Crystal	Space group	Case	Method	Remark	Result	observed
tetragonal Al4CoNiRu2	I-4m2	-	SevenNet-0 (machine-learned potential)	-	shear modulus (VRH average) 44.27 GPa; E_VRH 122.5 GPa; maximum zone-centre vibrational frequency of the computational cell 349.9 cm^-1; energy per atom referenced to the P4/mmm-ordered phase with 100% unlike pairs -1.057 meV atom⁻¹; Hill-averaged Poisson ratio 0.383; aggregate compressional wave velocity VP 5.812 km s⁻¹	-
monoclinic AsS2	P21	-	r2SCAN+D3(BJ)	-	shear modulus (VRH average) 12.00 GPa; E_VRH 29.19 GPa; Hill-averaged Poisson ratio 0.216	-
LiAl2IO6	R3	-	PET-OMat-S (machine-learned potential)	-	shear modulus (VRH average) 58.43 GPa; E_VRH 149.8 GPa; elastic modulus C11 236.8 GPa; elastic modulus C12 102.0 GPa; elastic modulus C13 40.98 GPa; elastic modulus C33 204.3 GPa	-
rhombohedral Ru5Ta2	R-3m	-	PET-OMAD-S (machine-learned potential)	-	shear modulus (VRH average) 64.54 GPa; E_VRH 179.4 GPa; elastic modulus C11 432.8 GPa; elastic modulus C12 194.6 GPa; elastic modulus C13 176.3 GPa; elastic modulus C33 494.6 GPa	-
Na2FeH4	I4/mmm	-	PET-OMat-S (machine-learned potential)	-	shear modulus (VRH average) 38.45 GPa; E_VRH 90.09 GPa; elastic modulus C11 113.3 GPa; elastic modulus C12 23.66 GPa; elastic modulus C13 16.83 GPa; elastic modulus C33 77.99 GPa	-
tetragonal Ru4V5W	P4/mmm	-	MACE-MPA-0 (machine-learned potential)	-	shear modulus (VRH average) 76.43 GPa; E_VRH 207.2 GPa; elastic modulus C11 310.9 GPa; elastic modulus C12 222.1 GPa; elastic modulus C13 189.6 GPa; elastic modulus C33 326.2 GPa	-
LiAgAl2Se4	I-4	on the lattice of LiAgGa2Se4	MACE-MPA-0 (machine-learned potential)	-	shear modulus (VRH average) 17.52 GPa; E_VRH 45.67 GPa; elastic modulus C11 54.38 GPa; elastic modulus C12 28.46 GPa; elastic modulus C13 32.49 GPa; elastic modulus C33 52.44 GPa	-
orthorhombic B2CSc	Pmma	-	PET-OMat-S (machine-learned potential)	-	shear modulus (VRH average) 120.6 GPa; E_VRH 292.9 GPa; Hill-averaged Poisson ratio 0.215; aggregate compressional wave velocity VP 9.960 km s⁻¹; polycrystalline transverse sound velocity 6.004 km s⁻¹; Debye characteristic temperature from elastic data 925.1 K	-
cubic Cs2I6Nb	Fm-3m	-	PET-OMAD-S (machine-learned potential)	-	shear modulus (VRH average) 7.06 GPa; E_VRH 17.68 GPa; elastic modulus C11 17.96 GPa; elastic modulus C12 8.83 GPa; elastic modulus C44 9.46 GPa; Hill-averaged Poisson ratio 0.252	-
rhombohedral Rb3SeTaTe3	R3m	-	PET-OMat-S (machine-learned potential)	-	shear modulus (VRH average) 4.42 GPa; E_VRH 11.67 GPa; elastic modulus C11 16.24 GPa; elastic modulus C12 6.73 GPa; elastic modulus C13 7.96 GPa; elastic modulus C33 20.02 GPa	-
rhombohedral Ge5Pb3	R3m	-	MACE-MPA-0 (machine-learned potential)	-	shear modulus (VRH average) 6.39 GPa; E_VRH 18.17 GPa; elastic modulus C11 61.43 GPa; elastic modulus C12 27.77 GPa; elastic modulus C13 28.28 GPa; elastic modulus C33 59.55 GPa	-
orthorhombic AgNi	Pmma	-	MACE-MPA-0 (machine-learned potential)	-	shear modulus (VRH average) 32.12 GPa; E_VRH 88.12 GPa; Hill-averaged Poisson ratio 0.372; aggregate compressional wave velocity VP 4.054 km s⁻¹; polycrystalline transverse sound velocity 1.832 km s⁻¹; Debye characteristic temperature from elastic data 252.5 K	-
LaIr2Al2	I4/mmm	-	SevenNet-l3i5 (machine-learned potential)	-	shear modulus (VRH average) 35.66 GPa; E_VRH 97.14 GPa; elastic modulus C11 173.6 GPa; elastic modulus C12 73.98 GPa; elastic modulus C13 94.70 GPa; elastic modulus C33 186.0 GPa	-
triclinic Ga2MgSe3Te	P1	P1 chemical order, 42% hetero-pairs	PET-OMat-S (machine-learned potential)	-	shear modulus (VRH average) 17.02 GPa; E_VRH 42.87 GPa; maximum zone-centre vibrational frequency of the computational cell 272.5 cm^-1; energy per atom referenced to the P1-ordered phase with 50% unlike pairs 3.533 meV atom⁻¹; Hill-averaged Poisson ratio 0.260; aggregate compressional wave velocity VP 3.433 km s⁻¹	-
β-Co	-	-	PET-OMat-S (machine-learned potential)	-	shear modulus (VRH average) 97.31 GPa; E_VRH 244.9 GPa; elastic modulus C11 240.7 GPa; elastic modulus C12 132.7 GPa; elastic modulus C44 144.3 GPa; Hill-averaged Poisson ratio 0.258	Young's modulus = 199.7 GPa (β (fcc), 298 K), C11 = 225 GPa (298 K), C12 = 160 GPa (298 K), C44 = 92 GPa (298 K), Poisson's ratio = 0.337 (β (fcc), 298 K); Co (P63/mmc): shear modulus = 80 GPa (298 K)
SrGa2As2	R-3m	-	SevenNet-l3i5 (machine-learned potential)	-	shear modulus (VRH average) 23.33 GPa; E_VRH 59.77 GPa; elastic modulus C11 81.54 GPa; elastic modulus C12 26.72 GPa; elastic modulus C13 29.48 GPa; elastic modulus C33 74.51 GPa	-
hexagonal CoGaSc3	P63/mmc	-	MACE-MPA-0 (machine-learned potential)	-	shear modulus (VRH average) 40.76 GPa; E_VRH 103.4 GPa; elastic modulus C11 116.7 GPa; elastic modulus C12 47.40 GPa; elastic modulus C13 51.25 GPa; elastic modulus C33 138.0 GPa	-
V8Au	I4/mmm	-	MACE-MPA-0 (machine-learned potential)	-	shear modulus (VRH average) 49.54 GPa; E_VRH 135.4 GPa; elastic modulus C11 244.7 GPa; elastic modulus C12 129.4 GPa; elastic modulus C13 129.1 GPa; elastic modulus C33 251.7 GPa	-
orthorhombic Ba5N4	Cmce	-	SevenNet-0+D3(BJ) (machine-learned potential)	doubtful: it relaxed to a cell whose proportions differ from the given one's by over 8%	shear modulus (VRH average) 11.71 GPa; E_VRH 31.03 GPa; Hill-averaged Poisson ratio 0.325; aggregate compressional wave velocity VP 2.784 km s⁻¹; polycrystalline transverse sound velocity 1.417 km s⁻¹; Debye characteristic temperature from elastic data 165.0 K	-
trigonal BaBiO6Pt	P-31m	-	SevenNet-l3i5 (machine-learned potential)	-	shear modulus (VRH average) 31.18 GPa; E_VRH 82.51 GPa; maximum zone-centre vibrational frequency of the computational cell 589.5 cm^-1; ΔE vs. P312 order 36.24 meV atom⁻¹; Hill-averaged Poisson ratio 0.323; aggregate compressional wave velocity VP 4.140 km s⁻¹	-
Ti3Si4C7	R3m	-	SevenNet-0 (machine-learned potential)	-	shear modulus (VRH average) 51.88 GPa; E_VRH 143.2 GPa; elastic modulus C11 311.1 GPa; elastic modulus C12 150.6 GPa; elastic modulus C13 130.2 GPa; elastic modulus C33 339.5 GPa	-
FePt3Ni12	P4/mmm	-	MACE-MPA-0 (machine-learned potential)	-	shear modulus (VRH average) 93.71 GPa; E_VRH 245.2 GPa; elastic modulus C11 293.6 GPa; elastic modulus C12 172.5 GPa; elastic modulus C13 173.9 GPa; elastic modulus C33 288.9 GPa	-
tetragonal GaTl2Zr	I4/mmm	-	PET-OMat-S (machine-learned potential)	-	shear modulus (VRH average) 39.26 GPa; E_VRH 99.30 GPa; elastic modulus C11 113.3 GPa; elastic modulus C12 63.64 GPa; elastic modulus C13 42.74 GPa; elastic modulus C33 110.3 GPa	-
rhombohedral MnNbO3	R-3c	-	PET-OMat-S (machine-learned potential)	-	shear modulus (VRH average) 26.15 GPa; E_VRH 74.68 GPa; elastic modulus C11 292.5 GPa; elastic modulus C12 153.9 GPa; elastic modulus C13 145.2 GPa; elastic modulus C33 168.2 GPa	-